First-principles data

Al$_{6}$P$_{5}$Sb [P3m1] by rev-vdW-DF2 (remark: doubtful: it includes the strain energy of another functional's geometry) → formation energy from the elements -0.53 eV per atom
Hf$_{2}$Nb$_{2}$CN$_{2}$ [Imm2] by PBEsol → mean atomic volume 12.6 Å³/atom
PbCdTe$_{2}$ [P3m1] by HSE06 → computed bandgap 0.87 eV
ZrTi$_{2}$Se$_{6}$ [R$\bar{3}$], (0001) plane strained biaxially by +4.5%, remaining dimensions unchanged by GFN1-xTB (tight binding) (remark: doubtful: it relaxed to a cell whose proportions differ from the given one's by over 8%) → computed bandgap 0.00 eV
Nb$_{2}$WTaC$_{4}$ [Cm] by BLYP → near-Fermi-level density of states (DOS, window half-width ≈ 0.2 eV) 0.691 states/eV per atom
GaBP$_{2}$ [R3m] by r2SCAN → m$_{h}$* (harmonic average over directions) 0.259 m₀
ordered TiS$_{1.25}$Te$_{0.75}$ [P3m1], under uniaxial strain of +2.4% in the [11$\bar{2}$0] direction by r2SCAN+D3(BJ) → mean ε$_{trans}$ -0.562 %
Ag$_{2}$GeS$_{3}$ [Cc], (010) in-plane biaxial strain of +0.5% by PBEsol → mean atomic volume 21.6 Å³/atom [measured: unstrained Ag2GeS3 (Cmc21): volume 22.06 Å³/atom (diffraction)]
Ca$_{2}$LaTaO$_{6}$ [R$\bar{3}$] by SevenNet-0 (machine-learned potential) → bulk modulus B 117 GPa
Ir$_{2}$Cu$_{2}$Rh [C2/m] by r2SCAN → near-Fermi-level density of states (DOS, window half-width ≈ 0.2 eV) 0.929 states/eV per atom
Hg3Sb2Br2 [P-1] by PBEsol+D3(BJ)+SOC (remark: doubtful: it includes the strain energy of another functional's geometry) → formation energy from the elements -0.19 eV per atom
ordered In$_{0.25}$Ga$_{0.75}$As [Pmm2] by r2SCAN → formation energy from the elements -0.43 eV per atom
Gd$_{3}$RbNa$_{2}$S$_{6}$ [C2/m] by PBEsol+SOC → highest spin moment of any atom 6.734 Bohr magnetons, largest single-atom μ$_{orb}$ (magnitude) 0.029 Bohr magnetons
Ca$_{2}$Rh$_{6}$GaSnGe$_{2}$ [P$\bar{6}$m2] by PBEsol → mean atomic volume 17.5 Å³/atom
GaCl$_{2}$Br [C2/m], at 4.5 GPa by rVV10 → mean atomic volume 24.6 Å³/atom
Cd3HgTe4 [R3m], +2.25% uniaxial strain along [1-100] by PET-OMat-S (machine-learned potential) (remark: without LO-TO splitting) → maximum zone-center phonon frequency (no LO-TO splitting) 144 cm^-1
BaZnGa$_{3}$ [I$\bar{4}$m2] by r2SCAN → formation energy from the elements -0.46 eV per atom
Ca$_{2}$MgNBi [P4/mmm], fixed Ca$_{2}$MgNSb cell by WC (remark: without LO-TO splitting) → maximum zone-center phonon frequency (no LO-TO splitting) 448 cm^-1
hafnium(IV) sulfide [P6$_{3}$mc] by r2SCAN+rVV10 (remark: without LO-TO splitting) → maximum zone-center phonon frequency (no LO-TO splitting) 335 cm^-1 [measured: HfS2 (P-3m1): highest zone-centre phonon 336 cm⁻¹ (single crystal, Raman scattering)]
Y$_{2}$PdGe [Amm2] by AM05 → near-Fermi-level density of states (DOS, window half-width ≈ 0.2 eV) 0.554 states/eV per atom, average electron speed at the Fermi level 3.253 10⁵ m/s
iridium monoboride [P4/nmm] by PBEsol → product of resistivity and electron mean free path in the ab plane 9.182 10⁻¹⁶ Ω m², c-axis resistivity–mean free path product 21.16 10⁻¹⁶ Ω m²
CaCdAsCl [R$\bar{3}$m] by LDA+U → mean atomic volume 23.0 Å³/atom
Ta$_{2}$CrFe [Fm$\bar{3}$m], (001) in-plane biaxial strain of +2% by r2SCAN → volumetric mass density 13.30 g cm⁻³, mean nearest-neighbour distance 2.671 Å, d$_{min}$(Ta–first shell) 2.671 Å, maximum first-shell bond length around tantalum 2.671 Å, strain along the (001) plane normal -0.998 %
ZrIr$_{2}$Ni [P4/mmm] by HSE06 → minimum optical phonon frequency ω$_{min}$ at the Γ point (imaginary modes negative) 140.0 cm^-1
ScYN$_{2}$ [Pmmn] by r2SCAN (remark: doubtful) → average electron effective mass 0.22 m₀
LaTeF [P4/nmm] by r2SCAN → θ$_{D}$ from elastic constants 265.9 K
SrAgSi3 [I4mm], +2.4% biaxial strain in the (110) plane by LDA → computed bandgap 0.00 eV
Pb2Cd2S3Se [R-3m], +2.4% shear strain between [1-100] and [0001] by DSH+SOC → computed bandgap 0.81 eV
In2AsSb [I-42d] by optB88-vdW → formation energy from the elements -0.17 eV per atom
BaYNO [P4/mmm] by HSE06 → formation energy from the elements -1.86 eV per atom
ordered Cs$_{0.5}$Rb$_{0.5}$NaSe$_{0.5}$Te$_{0.5}$ [P4mm] by HSE06 (remark: doubtful: it includes the strain energy of another functional's geometry) → formation energy referenced to the P4mm phases of Rb$_{2}$Na$_{2}$SeTe and Cs$_{2}$Na$_{2}$SeTe 0.486 meV/atom
Cs$_{2}$KTl$_{3}$I$_{6}$ [Cm] by SG4 → average electron effective mass 0.38 m₀